DFT results

r2SCAN predicts that La₃NiO₆ (space group P2/m, monoclinic) (remark: the magnetic order is undecided) has a maximum local magnetic moment of 0.76 Bohr magnetons, a net magnetization of 0.08 T and an energetic preference for ferromagnetism over the lowest-lying alternative ordering of 0.0 meV per magnetic atom.

r2SCAN+D4 predicts that TaTeSe (space group P6₃mc, hexagonal) (remark: the magnetic order is undecided) has a maximum local magnetic moment of 0.40 Bohr magnetons, a net magnetization of 0.12 T, a Fermi-level spin polarization magnitude of 30 % and an energetic preference for ferromagnetism over the lowest-lying alternative ordering of 0.0 meV per magnetic atom.

r2SCAN+U gives Co₂F₇ (space group Cm, monoclinic) (remark: the magnetic order is undecided) a maximum local magnetic moment of 3.27 Bohr magnetons, a net magnetization of 0.00 T and an energetic preference for ferromagnetism over the lowest-lying alternative ordering of -99 meV per magnetic atom.

r2SCAN+U+rVV10 gives Tl7V2O2Br8 (space group Immm) a maximum local magnetic moment of 1.82 Bohr magnetons, a net magnetization of 0.00 T, a Fermi-level spin polarization magnitude of 0.0 % and an energetic preference for ferromagnetism over the lowest-lying alternative ordering of -51 meV per magnetic atom.

As measured, Sr2Cu3O4Cl2 (I4/mmm) has an ordered moment of 0.4 μB (single crystal, for Cu, 10 K, neutron diffraction). r2SCAN+rVV10 predicts that Sr₂Cu₃O₄Cl₂ (space group I4/mmm, tetragonal) (remark: the magnetic order is undecided) has a maximum local magnetic moment of 0.66 Bohr magnetons, a net magnetization of 0.06 T and an energetic preference for ferromagnetism over the lowest-lying alternative ordering of -58 meV per magnetic atom.

r2SCAN+U predicts that Mg2NiCo2O5 (space group P-1) has a maximum local magnetic moment of 2.62 Bohr magnetons, a net magnetization of 0.74 T and an energetic preference for ferromagnetism over the lowest-lying alternative ordering of -33 meV per magnetic atom.

r2SCAN predicts that PmHg6Zn (space group Fm-3m) (remark: 4f moments left out; the magnetic order is undecided) has a maximum local magnetic moment of 0.18 Bohr magnetons, a net magnetization of 0.04 T, a Fermi-level spin polarization magnitude of 12 % and an energetic preference for ferromagnetism over the lowest-lying alternative ordering of 3 meV per magnetic atom.

r2SCAN predicts that CuB₄O₇ (space group Cmcm, orthorhombic) has a maximum local magnetic moment of 0.73 Bohr magnetons, a net magnetization of 0.00 T and an energetic preference for ferromagnetism over the lowest-lying alternative ordering of -2 meV per magnetic atom.

r2SCAN gives YFeC (space group P4₂/mmc, tetragonal) a maximum local magnetic moment of 2.14 Bohr magnetons, a net magnetization of 0.00 T, a Fermi-level spin polarization magnitude of 0.0 % and an energetic preference for ferromagnetism over the lowest-lying alternative ordering of -209 meV per magnetic atom.

r2SCAN gives MgFeScS₄ (space group Imma, orthorhombic) a maximum local magnetic moment of 3.63 Bohr magnetons, a net magnetization of 0.00 T and an energetic preference for ferromagnetism over the lowest-lying alternative ordering of -73 meV per magnetic atom.

r2SCAN+rVV10 predicts that Cs₄CrP₂Cl (space group I4/m, tetragonal) (remark: the magnetic order is undecided) has a maximum local magnetic moment of 2.99 Bohr magnetons, a net magnetization of 0.13 T, a Fermi-level spin polarization magnitude of 100 % and an energetic preference for ferromagnetism over the lowest-lying alternative ordering of 2.3 meV per magnetic atom.

r2SCAN+U gives CoRuSbO₆ (space group P4₂nm, tetragonal) a maximum local magnetic moment of 2.46 Bohr magnetons and a net magnetization of 0.00 T.